When AgRaLiAs2(100) [I-4m2] (d_slab = 6.9 Å) is calculated with HISS, the calculated band-gap energy is 0.00 eV. When ordered Sn0.5Ge0.5Si2N4 [Pm] is calculated with MACE-MPA-0 (machine-learned potential), the E_f is -0.71 eV atom⁻¹. When an As_Te center (site 4 of 8) in ordered Mg0.375Cd0.625Te [Pm] (1 of 16 replaced) is calculated with LDA (remark: doubtful: it includes the strain energy of another functional's geometry), the substitutional energy is 1.62 eV. When MgSnBi2 [I-42d] is calculated with PBEsol, the arithmetic mean of the Voigt and Reuss shear moduli is 10.73 GPa, the VRH-averaged elastic modulus E is 29.06 GPa, the C11 is 41.97 GPa, the C12 is 28.87 GPa, the C13 is 28.59 GPa and the C33 is 43.37 GPa. We ran r2SCAN on the (11-20) surface of Ba2Pt6GeAs [R-3m] (13.4 Å film) and found that its γ_surf is 0.88 J m-2. We ran PBEsol on a vanadium atom occupying a Ti lattice site (site 1 of 3) in Pd4RhTi5 [P4/mmm] (1 of 20 replaced) and found that its substitutional energy is 0.82 eV. We ran HSE06 on a Vac_C^{0} center (site 1 of 3) in a sheet of copper(II) tetracyanoborate (supercell size: 19 atoms) and found that its thickness t measured between outermost atomic centres is 8.663 angstrom, its average outward displacement of the defect's nearest neighbors is -1.140 angstrom and its greatest distance moved by any host atom is 1.140 angstrom. When ordered Sn0.75Si0.25O2 [P3m1] is calculated with MACE-MPA-0 (machine-learned potential) (remark: doubtful: the cell and its end members may not have kept one structure), the energy of mixing ΔE_mix (reference states: SiO2 and SnO2, both in space group P63/mmc) is 47.71 meV per atom. When Cu5Au4Ni(110) [P4/mmm] (d_slab = 7.9 Å) is calculated with HSE06, the DOS within ~0.2 eV of E_F is 0.237 states/eV per atom. When ordered Sn0.4Ge0.2Si0.4(110) [C2/m] (hydrogen-terminated film, 8.2 Å thick) is calculated with MACE-MPA-0 (machine-learned potential), the surface energy referenced to the bulk and molecular H2 is 0.220 J m-2. We ran PBEsol on Pt substituting for Au in AuCu5Zn2 [Pbam] (1 in 4) and found that its DOS within ~0.4 eV of E_F is 0.293 states/eV per atom. When a neutral C interstitial in Nb3Ru [Fm-3m] (32-atom cell) is calculated with MS0, the DOS within ~0.4 eV of E_F is 0.583 states/eV per atom. We ran BEEF-vdW on an O_i^{0} center in Pd4V3 [P6/mmm] (supercell size: 28 atoms, chemical potential limit: Pd-rich) (remark: doubtful: it includes the strain energy of another functional's geometry) and found that its defect formation enthalpy ΔH_f is -1.45 eV. When Ta substituting for Hf in tetragonal SrHfO3 [I4/mcm] (12.5% Ta) is calculated with HLE17 (remark: doubtful), the net spin magnetization integrated over the cell is 1.004 μB and the max. atomic spin moment m_s is 0.575 μB. When a Cd_Ag center in Al6Ag [R-3m] (1 of 4 replaced) is calculated with HSE06, the DOS within ~0.4 eV of E_F is 0.306 states/eV per atom. When Al3CuNiRu [P3m1] is calculated with MN15-L, the DOS within ~0.4 eV of E_F is 0.430 states/eV per atom. We ran LDA on rock-salt chromium nitride [Fm-3m] (remark: not the ground state) and found that its DOS within ~0.4 eV of E_F is 1.127 states/eV per atom, its degree of spin polarisation around E_F is 31.88 % and its max. atomic spin moment m_s is 1.334 μB. As measured, CrN (Fm-3m) has an ordered moment of 2.4 μB (for Cr, in the orthorhombic phase below the Néel point, by neutron diffraction). We ran PET-MAD-S 1.6 (machine-learned potential) on Cu4Au2Pt3(100) [C2/m] (d_slab = 4.0 Å) and found that its γ_surf is 1.74 J m-2. We ran MACE-MPA-0+D3(BJ) (machine-learned potential) on SnSrS3 [R-3] and found that its E_f is -1.19 eV atom⁻¹. When the (110) surface of MgPd2Cu [Fm-3m] (4.3 Å film) is calculated with r2SCAN, the WF is 4.30 eV. When MgBa2AsSb [Cmc21] is calculated with PET-MAD-S 1.6 (machine-learned potential), the E_f is -1.22 eV atom⁻¹. When ZrRuRhGa [F-43m] is calculated with SCAN+rVV10 (remark: doubtful: it includes the strain energy of another functional's geometry), the E_f is -0.88 eV atom⁻¹. We ran r2SCAN+rVV10 on SnPdAuAg(110) [F-43m] (d_slab = 18.4 Å) (remark: doubtful: the cells may differ in a second way, such as a distortion that only some of them made, so their differences needn't come from the stated change) and found that its γ_surf is 1.02 J m-2. We ran LDA on a (001) film of NiBaGe (~8 Å thick, indexed on the ordered crystal's axes) and found that its WF is 4.25 eV.